DFT results

Calculations on In substituting for Cd (site 4 of 4) in MgCd4ZnTe6 in Cm (1 in 12) with DFT-PBE yield a cell length a of 15.36 Å, a b of 4.619 Å, a c-axis length of 13.12 Å, an average of the 4 shortest interatomic distances from the doping site of 2.961 Å and a change in average atomic volume of 1.101 %.
Calculations on Y3ScGaInN6 in Cm with MACE-MPA-0 (machine-learned potential) yield a Hill-averaged shear modulus GH of 61.05 GPa, an E_VRH of 156.7 GPa, a highest Gamma-point phonon wavenumber of the calculated cell of 557.8 cm⁻¹, a Poisson's ratio (Hill) of 0.283, an aggregate compressional wave velocity VP of 5.748 km s⁻¹ and a speed of sound (shear waves, polycrystal) of 3.160 km s⁻¹.
Calculations on a neutral hydrogen interstitial defect (H_i) in In2GaN3 in P3m1 (36-atom cell, from the pure elements) with DFT-PBE (remark: doubtful: it includes the strain energy of another functional's geometry) yield a ΔEf of 1.29 eV.
With DFT-PBE, we obtain for the (100) surface of PtNiSi2 in Pmn21 (5.3 Å film) a mean nearest-neighbour (NN) spacing of 2.306 Å, a slab thickness d between the centres of the outermost atoms of 3.399 Å and a shortest interatomic distance d_min of 2.250 Å.
With PBE0@PBE, we obtain for a sheet of WMoS4 in Pmma (1 layer) a computed Eg^dir of 2.999 eV. Experimentally, bulk Mo0.5W0.5S2 (alloy, 2H, P63/mmc) has a smallest direct gap of 1.94 eV (80 K, reflectance spectroscopy).
With r²SCAN+D3(BJ)-ATM, we obtain for ordered Sn0.75Ge0.25S2 in I-42m a total (electronic + ionic) dielectric constant of 9.6.
With DFT-PBE, we obtain for the ZrO2(100) surface in Pca21 (10.6 Å film) an EA of 3.31 eV. When ZrO2 (phase not stated) is measured, the electron affinity is 2.5 eV.
With revPBE, we obtain for the Ti2SiTe6(010) surface in C2/m (5.4 Å film) (remark: doubtful: it includes the strain energy of another functional's geometry) a surface energy per unit area of 0.40 J/m².
With PBEsol+D3, we obtain for a sheet of BiSb3Se3Te3 in Cm (2 layers) (remark: doubtful) an ionisation energy of 5.31 eV.
Calculations on AuZnP3 in C2/m with DFT-PBEsol yield a DOS near EF (about ±0.4 eV) of 0.263 states/eV per atom.
Calculations on Ni2CuSn in Cmcm with DFT-PBE yield a V/N of 13.4 Å^3/atom. Experimentally, Ni2CuSn (Fm-3m) has a volume of 13.05 Å³/atom (diffraction).
Calculations on the Ga2S3(11-20) surface in R-3c (9.3 Å film) with HSE06@PBE yield a computed Eg^dir of 1.478 eV. As measured, bulk Ga2S3 (Cc) has a band gap of 3.4 eV.
Calculations on the (10-10) surface of hexagonal-diamond Ge in P63/mmc (3.5 Å film, hydrogen-capped) with DFT (LDA) yield an EA of 2.94 eV.
With DFT-PBE, we obtain for Co in Fm-3m a DOS near EF (about ±0.4 eV) of 1.121 states/eV per atom, a degree of spin polarisation around EF of -58.78 % and a max. atomic spin moment ms of 1.602 μB. Measurements on Co (cubic close-packed (fcc), nanocrystalline, Fm-3m) find an ordered moment of 1.8 μB (film, 21.6 nm, for Co, 300 K, SQUID magnetometry).
Calculations on the (110) surface of In2Si2O7 in C2/m (5.2 Å film) with HSE06@PBE yield an EA of 4.94 eV.
With DFT-PBE, we obtain for the FeSi-type RuSi(001) surface in P213 (4.7 Å film) a surface energy per unit area of 1.99 J/m².
With PBE+D3(BJ), we obtain for a sheet of VSn4S10 in C2/m (1 layer) a magnetization M of 0.07 μB/atom.
With DFT-PBEsol, we obtain for Cd2TeS in P-4m2 an electron band mass of 0.05 m0.
Calculations on a sheet of PbSnSe2Te in R3m (1 layer) with DFT-PBE (remark: doubtful) yield a work function φ of 5.90 eV.
With SevenNet-0 (machine-learned potential), we obtain for Al2In4SbAs4P in P1 a formation energy from the elements of -0.29 eV/atom.
Calculations on a neutral iodine monovacancy (V_I) in TlI in I4/mmm (under +1% of biaxial strain in the (001) plane, 32-atom cell) with DFT (LDA) (remark: doubtful) yield a computed largest energy gap near the Fermi level of 1.645 eV. As measured, undoped TlI (Cmcm) has a band gap of 2.79 eV.
Calculations on the Zr3NbC4(11-20) surface in R-3m (8.2 Å film) with SevenNet-0 (machine-learned potential) yield a surface energy per unit area of 2.97 J/m².
Calculations on tetragonal SrTiO3 in I4/mcm with DFT-PBE yield a cell length a of 5.564 Å, a c-axis length of 7.900 Å, a density ρ of 4.984 g/cc, a mean nearest-neighbour (NN) spacing of 2.115 Å and a mean Sr–neighbor distance (12 nearest neighbors) of 2.787 Å. When it is measured, a = 5.511, c = 7.796 Å (diffraction). When SrTiO3 (Pm-3m) is measured, the density is 5.13 g/cm³ (specific gravity).
Calculations on the (11-20) surface of AlB2-type YB2 in P6/mmm (11.5 Å film) with DFT-PBE yield a work function φ of 2.92 eV.
Calculations on the cubic InAs(110) surface in F-43m (17.2 Å film) with DFT-PBEsol yield an ionisation energy of 4.85 eV. In the lab, the (110) surface of InAs (F-43m) shows an ionisation energy of 5.31 eV (single crystal, (110) face, 2.5e+15 carriers per cm³, 300 K, photoelectric emission).
Calculations on a neutral titanium monovacancy (V_Ti) (next to 8 Al and 4 Co) in Ti2Co3Al3 in P-4m2 (32-atom cell) with DFT (LDA) yield a DOS near EF (about ±0.4 eV) of 0.930 states/eV per atom.
Calculations on Ba3EuO4 in Pm-3m with DFT-PBE yield a formation energy from the elements of -2.52 eV/atom.
Calculations on TiP-type HfP in P63/mmc with r²SCAN+D3(BJ) yield a DOS near EF (about ±0.2 eV) of 0.249 states/eV per atom.
With DFT-PBEsol, we obtain for a (10-10) film of TiCrSb2 (about 14 Å thick, with P for the outermost Sb) a work function φ of 4.61 eV.
Calculations on a neutral mercury monovacancy (V_Hg) (site 1 of 3) in CdHg3Zn2Te6 in P3m1 (36-atom cell) with optB86b-vdW (remark: doubtful) yield a net spin magnetisation per cell of 0.432 μB and a max. atomic spin moment ms of 0.051 μB.
With DFT-PBEsol, we obtain for the FeCo2(11-20) surface in P-3m1 (3.7 Å film) a max. atomic spin moment ms of 2.858 μB.
Calculations on the IrCu3Al5(010) surface in Imm2 (6.5 Å film) with PET-OMat-S (machine-learned potential) yield a surface energy per unit area of 1.12 J/m².